Ca3SiSe [Imma], -1% biaxial strain in the (001) plane by PBEsol => m$_{e}$* 0.53 m0
LiCdH$_{2}$ [P4/mmm] by PBEsol => DOS within ~0.2 eV of E$_{F}$ 0.169 states/eV per atom, ⟨v$_{F}$⟩ 9.186 10⁵ m/s
VMoO5 [I4mm] by PBE => mean atomic volume 17 Å³ per atom; vs measured: VMoO5 (P4/n): volume 13.30 Å³/atom (diffraction)
Mn$_{3}$IrN [P-4m2], uniaxial strain ε = -1.6% along [100] by PBE => c-axis length 3.873 angstrom, mass density 10.79 g/cm^3, mean nearest-neighbour (NN) spacing 2.064 angstrom, shortest center-to-vertex distance in the Mn coordination polyhedron 1.906 angstrom, largest Mn–ligand distance in the first coordination shell 1.941 angstrom, mean transverse normal strain 0.342 %